Task: estimate the r2SCAN's bands fitted to HSE06's (with spin-orbit coupling) result for Cu2MgGeTe4 (space group I-42m) (temperature: 900, bands: hse06, carriers: holes, doping: 19).
Answer: E_CBM − E_VBM of the bands used (HSE06+SOC) 0.79 eV

Task: estimate the r2SCAN, Reuss's bound at 300 K result for MgCr2O4 (space group Fd-3m).
Answer: r2SCAN-calculated K_Reuss at 300 K 182.0 GPa
In the lab, it shows a bulk modulus of 189 GPa (spinel).

Q: What does r2SCAN give for chalcopyrite MgSiAs2 (space group I-42d, #122)?
A: The cell volume per atom is 23.4 Å^3/atom.

Task: estimate the r2SCAN+rVV10 result for Cs2Si2Te2Se3 (space group P2_13, #198) (temperature: 300).
Answer: largest eigenvalue of κ_lat (r2SCAN, phonon BTE, T = 300 K) 0.19 W/m·K, mean κ_lat at 300 K with no phonon–isotope scattering (r2SCAN phonon BTE) 0.19 W/m·K, τ_4ph⁻¹/τ_tot⁻¹ for heat-carrying modes (r2SCAN-BTE, T = 300 K) 13.5 %, MFP below which phonons contribute 50% of κ_lat at 300 K (r²SCAN, BTE) 8.6 nm, lattice thermal conductivity along the a axis at 300 K from the Boltzmann transport equation with r2SCAN 0.19 W/m·K and lattice thermal conductivity along the b axis at 300 K (BTE, r2SCAN) 0.19 W/m·K

Task: estimate the r2SCAN result for La3MnON4 (space group I4/mcm).
Answer: E_f -1.73 eV/atom

Task: estimate the r2SCAN+U result for Ba2V3O9 (space group P2_1, #4).
Answer: total magnetic moment per atom 0.00 μB/atom

Task: estimate the r2SCAN+rVV10 result for PrAuO2 (space group R-3m, #166).
Answer: ρ_calc 8.18 g/cm3 and ΔE vs. competing phases 121 meV per atom

Task: estimate the r2SCAN, harmonic result for LaAlF6 (space group R-3m, #166).
Answer: r2SCAN frequency of the lowest optical mode at Γ (negative values denote imaginary frequencies) -50 cm⁻¹, highest optical phonon frequency at the Gamma point calculated with r2SCAN without LO/TO splitting 619 cm⁻¹, minimum r2SCAN phonon frequency at cell-doubling zone-boundary points (negative if imaginary) 79 cm⁻¹, softest unstable phonon frequency calculated with the r2SCAN functional (negative, or 0 if there is none) -50 cm⁻¹ and maximum phonon wavenumber at the r2SCAN level 717 cm⁻¹